First-principles data

[r2SCAN] Tl₂CrTiCl₆ (C2/m): maximum local moment m_max = 3.52 Bohr magnetons, spontaneous magnetization = 0.27 T
[r²SCAN+U] K₂MnPdF₆ (Fm3̄m): maximum local moment m_max = 4.07 Bohr magnetons, spontaneous magnetization = 0.23 T, FM stabilisation energy against the most favourable competing order = 59 meV per magnetic atom
[r²SCAN+U] Fe2O3 (Pnma): maximum local moment m_max = 3.62 Bohr magnetons, spontaneous magnetization = 0.00 T, FM stabilisation energy against the most favourable competing order = -350 meV per magnetic atom [experiment: Fe2O3 (α, corundum, R-3c): ordered moment 5 μB (for Fe); Fe2O3 (γ): saturation magnetisation 0.503 T]
[r2SCAN] CeFe₂B₆ (Immm): maximum local moment m_max = 1.68 Bohr magnetons, spontaneous magnetization = 0.47 T, abs((N_↑ − N_↓)/(N_↑ + N_↓)) at E_F = 1 %, FM stabilisation energy against the most favourable competing order = 27 meV per magnetic atom
[r²SCAN+rVV10] Ti₃Bi (P4/mmm): maximum local moment m_max = 1.07 Bohr magnetons, spontaneous magnetization = 0.00 T, abs((N_↑ − N_↓)/(N_↑ + N_↓)) at E_F = 0.0 %, FM stabilisation energy against the most favourable competing order = -61 meV per magnetic atom
[r²SCAN+U+rVV10] post-perovskite Mn2O3 (Cmcm): maximum local moment m_max = 4.11 Bohr magnetons, spontaneous magnetization = 0.00 T, FM stabilisation energy against the most favourable competing order = -18 meV per magnetic atom [experiment: Mn2O3 (Pbca): ordered moment 3.3 μB (for Mn, 2 K, neutron powder diffraction)]
[r2SCAN] LaYCo₄ (R3m): maximum local moment m_max = 1.67 Bohr magnetons, spontaneous magnetization = 0.00 T, abs((N_↑ − N_↓)/(N_↑ + N_↓)) at E_F = 0.0 %, FM stabilisation energy against the most favourable competing order = -12 meV per magnetic atom
[PBE] LiFeRh₂ (Fm3̄m): maximum local moment m_max = 3.06 Bohr magnetons, spontaneous magnetization = 0.00 T, abs((N_↑ − N_↓)/(N_↑ + N_↓)) at E_F = 0.0 %, FM stabilisation energy against the most favourable competing order = -64 meV per magnetic atom
[r2SCAN] GdSb2O4I (P4/mmm): maximum local moment m_max = 6.88 Bohr magnetons, spontaneous magnetization = 0.00 T, FM stabilisation energy against the most favourable competing order = -1 meV per magnetic atom
[r²SCAN+U] BaVO3 (Pm-3m): maximum local moment m_max = 0.94 Bohr magnetons, spontaneous magnetization = 0.19 T, abs((N_↑ − N_↓)/(N_↑ + N_↓)) at E_F = 100 %, FM stabilisation energy against the most favourable competing order = 16 meV per magnetic atom
[r²SCAN+U] WIBr₂ (Cc): maximum local moment m_max = 2.09 Bohr magnetons, spontaneous magnetization = 0.00 T, FM stabilisation energy against the most favourable competing order = -40 meV per magnetic atom
[r²SCAN+rVV10] Cs₂CuO₃ (P1̄): maximum local moment m_max = 0.30 Bohr magnetons, spontaneous magnetization = 0.00 T
[r2SCAN] MnCo2 (P-3m1): maximum local moment m_max = 3.40 Bohr magnetons, spontaneous magnetization = 2.37 T, abs((N_↑ − N_↓)/(N_↑ + N_↓)) at E_F = 50 %, FM stabilisation energy against the most favourable competing order = 82 meV per magnetic atom
[r2SCAN] MnNiAs (P6₃/mmc): maximum local moment m_max = 4.11 Bohr magnetons, spontaneous magnetization = 1.10 T, abs((N_↑ − N_↓)/(N_↑ + N_↓)) at E_F = 54 %, FM stabilisation energy against the most favourable competing order = 7 meV per magnetic atom
[r2SCAN] Eu₃SiO (Pm3̄m): maximum local moment m_max = 6.65 Bohr magnetons, spontaneous magnetization = 2.09 T, abs((N_↑ − N_↓)/(N_↑ + N_↓)) at E_F = 99 %, FM stabilisation energy against the most favourable competing order = 36 meV per magnetic atom
[r2SCAN] Cr₇Ni₂Sb₈ (Cm): maximum local moment m_max = 3.40 Bohr magnetons, spontaneous magnetization = 0.78 T, abs((N_↑ − N_↓)/(N_↑ + N_↓)) at E_F = 54 %, FM stabilisation energy against the most favourable competing order = 3 meV per magnetic atom
[r2SCAN] Cu3FePdO8 (Cm): maximum local moment m_max = 2.10 Bohr magnetons, spontaneous magnetization = 0.00 T, FM stabilisation energy against the most favourable competing order = -37 meV per magnetic atom
[r²SCAN+U] vanadium(III) fluoride (Fd3̄m): maximum local moment m_max = 1.54 Bohr magnetons, spontaneous magnetization = 0.33 T, FM stabilisation energy against the most favourable competing order = 7 meV per magnetic atom
[r²SCAN+U] sodium tetrafluoroferrate (P1̄): maximum local moment m_max = 4.08 Bohr magnetons, spontaneous magnetization = 0.25 T, FM stabilisation energy against the most favourable competing order = -75 meV per magnetic atom
[r²SCAN+U] NaCuNiF₆ (P2₁): maximum local moment m_max = 1.61 Bohr magnetons, spontaneous magnetization = 0.00 T, FM stabilisation energy against the most favourable competing order = -146 meV per magnetic atom
[r2SCAN] K2OsBr6 (I4/mmm): maximum local moment m_max = 1.25 Bohr magnetons, spontaneous magnetization = 0.00 T, FM stabilisation energy against the most favourable competing order = -27 meV per magnetic atom
[r²SCAN+U] Fe₃VO₆ (Pna2₁): maximum local moment m_max = 3.87 Bohr magnetons, spontaneous magnetization = 0.33 T, FM stabilisation energy against the most favourable competing order = -192 meV per magnetic atom
[r2SCAN] InOsO₄ (I4₁md): maximum local moment m_max = 1.16 Bohr magnetons, spontaneous magnetization = 0.00 T
[r²SCAN+U] RbFeO2 (Fd-3m): maximum local moment m_max = 3.62 Bohr magnetons, spontaneous magnetization = 0.00 T, FM stabilisation energy against the most favourable competing order = -419 meV per magnetic atom [experiment: RbFeO2 (Pbca): ordered moment 3.925 μB (for Fe, neutron powder diffraction)]
[r²SCAN+U] Na3NiF6 (C2/m) (remark: the magnetic order is undecided): maximum local moment m_max = 1.74 Bohr magnetons, spontaneous magnetization = 0.09 T, FM stabilisation energy against the most favourable competing order = 0.0 meV per magnetic atom
[PBE] ThCo5 (P6/mmm): maximum local moment m_max = 1.46 Bohr magnetons, spontaneous magnetization = 0.86 T, abs((N_↑ − N_↓)/(N_↑ + N_↓)) at E_F = 71 %, FM stabilisation energy against the most favourable competing order = 56 meV per magnetic atom [experiment: ordered moment 1.16 μB (for Co, magnetization), saturation moment per atom 0.783 μB (0 K)]
[r2SCAN] LiFeTeBr (P4/nmm): maximum local moment m_max = 3.15 Bohr magnetons, spontaneous magnetization = 0.00 T
[r2SCAN] YbNi₂H₆ (P6/mmm): maximum local moment m_max = 0.33 Bohr magnetons, spontaneous magnetization = 0.00 T, abs((N_↑ − N_↓)/(N_↑ + N_↓)) at E_F = 0.0 %, FM stabilisation energy against the most favourable competing order = -17.2 meV per magnetic atom
[r²SCAN+U] Cr₃Ir₄O₁₄ (P4₂/mnm): maximum local moment m_max = 2.23 Bohr magnetons, spontaneous magnetization = 0.00 T, abs((N_↑ − N_↓)/(N_↑ + N_↓)) at E_F = 0.0 %, FM stabilisation energy against the most favourable competing order = -5 meV per magnetic atom
[r²SCAN+U] NaMnF₄ (I4₁md): maximum local moment m_max = 3.27 Bohr magnetons, spontaneous magnetization = 0.60 T, FM stabilisation energy against the most favourable competing order = 3 meV per magnetic atom [experiment: NaMnF4 (phase not stated): ordered moment 3.52 μB (for Mn, 4 K, neutron powder diffraction)]
[r2SCAN] neptunium tetrafluoride (I422): maximum local moment m_max = 2.64 Bohr magnetons, spontaneous magnetization = 0.51 T, FM stabilisation energy against the most favourable competing order = 3.7 meV per magnetic atom
[r²SCAN+U] Ba₂NiTcO₆ (Fm3̄m): maximum local moment m_max = 1.73 Bohr magnetons, spontaneous magnetization = 0.27 T, abs((N_↑ − N_↓)/(N_↑ + N_↓)) at E_F = 100 %, FM stabilisation energy against the most favourable competing order = 13 meV per magnetic atom